Relaxed structures from a DFT study of Sn on Te's site in ZnTe (F-43m)

They can include metastable forms and reference structures, such as a clean host or a free molecule. Learned potentials proposed many of the starting structures, and made any amorphous part.

A periodic cell (SnTe26Zn27, charge +2), relaxed in r2SCAN+rVV10:
54
Lattice="9.1221 0 -9.1221 0 9.1221 -9.1221 9.1221 9.1221 0" pbc="T T T"
Sn 10.638 10.377 -16.73
Te 13.715 13.673 -16.665
Te 16.744 16.751 -16.75
Zn 12.292 9.244 -15.058
Te 10.665 7.63 -13.702
Te 7.602 10.566 -13.688
Te 10.706 13.673 -13.65
Te 16.744 13.731 -13.694
Te 13.69 16.715 -13.683
Te 13.783 10.686 -13.584
Zn 6.087 6.091 -12.159
Zn 9.158 9.104 -12.121
Zn 12.192 12.151 -12.085
Te 10.591 4.537 -10.666
Te 16.636 10.667 -10.734
Te 7.604 7.591 -10.636
Te 13.664 7.567 -10.627
Te 4.554 10.566 -10.646
Te 10.646 10.633 -10.626
Te 7.605 13.649 -10.641
Te 13.678 13.73 -10.62
Te 10.62 16.74 -10.637
Zn 18.135 9.222 -9.257
Zn 3.019 6.112 -9.103
Zn 9.132 6.101 -9.114
Zn 6.118 9.109 -9.086
Zn 12.154 9.113 -9.118
Zn 15.145 12.138 -9.143
Zn 9.138 12.161 -9.108
Zn 6.108 15.206 -9.143
Te 7.585 4.534 -7.653
Te 4.535 7.637 -7.581
Te 10.642 7.586 -7.604
Te 7.619 10.633 -7.601
Te 13.659 10.631 -7.61
Te 10.639 13.693 -7.606
Zn 0.021 6.114 -6.105
Zn 6.056 6.082 -6.061
Zn 12.16 6.113 -6.086
Zn 9.126 9.112 -6.093
Zn 15.165 9.106 -6.127
Zn 6.157 12.151 -6.057
Zn 12.139 12.158 -6.105
Zn 8.92 3.27 -5.847
Te 4.548 4.525 -4.575
Te 7.617 7.565 -4.585
Te 10.634 10.63 -4.587
Zn 3.064 6.08 -3.061
Zn 12.121 9.102 -3.087
Zn 9.1 12.14 -3.105
Zn 6.079 3.059 -3.044
Zn 9.103 6.077 -3.024
Zn 6.082 9.024 -3.043
Zn 3.273 3.275 -0.213

A periodic cell (SnTe26Zn27, charge +1, net moment 1 μB), relaxed in r2SCAN+rVV10:
54
Lattice="9.1221 0 -9.1221 0 9.1221 -9.1221 9.1221 9.1221 0" pbc="T T T"
Sn 10.801 10.453 -16.884
Te 16.733 16.734 -16.756
Te 13.723 13.692 -16.698
Zn 9.133 6.115 -15.221
Zn 12.215 9.221 -15.114
Te 10.663 7.609 -13.692
Te 7.595 10.575 -13.692
Te 10.713 13.658 -13.68
Te 16.739 13.709 -13.7
Te 13.682 16.726 -13.685
Te 13.759 10.644 -13.626
Zn 9.123 15.182 -12.169
Zn 15.207 15.206 -12.176
Zn 9.159 9.101 -12.14
Zn 12.202 12.127 -12.123
Te 10.611 4.566 -10.685
Te 16.679 10.635 -10.707
Te 7.606 13.65 -10.654
Te 10.618 16.717 -10.653
Te 7.588 7.604 -10.648
Te 13.681 7.568 -10.644
Te 4.515 10.611 -10.613
Te 10.645 10.632 -10.634
Te 13.676 13.709 -10.64
Zn 12.205 3.197 -9.163
Zn 18.195 9.201 -9.182
Zn 15.162 12.123 -9.17
Zn 3.028 6.105 -9.121
Zn 9.138 6.109 -9.147
Zn 6.087 9.116 -9.101
Zn 12.163 9.106 -9.134
Zn 9.129 12.16 -9.112
Zn 6.11 15.208 -9.139
Te 7.588 4.536 -7.678
Te 4.544 7.613 -7.585
Te 10.638 7.593 -7.609
Te 7.604 10.632 -7.603
Te 13.662 10.633 -7.619
Te 10.637 13.691 -7.611
Zn 6.072 6.072 -6.085
Zn 12.179 6.109 -6.107
Zn 9.118 9.116 -6.088
Zn 15.173 9.1 -6.137
Zn 6.116 12.158 -6.065
Zn 12.14 12.16 -6.102
Zn 8.911 3.271 -5.871
Te 4.557 4.528 -4.579
Te 7.614 7.558 -4.582
Te 10.632 10.632 -4.579
Zn 3.057 6.085 -3.067
Zn 12.13 9.109 -3.062
Zn 9.102 12.151 -3.078
Zn 6.063 3.045 -3.034
Zn 6.095 9.055 -3.043
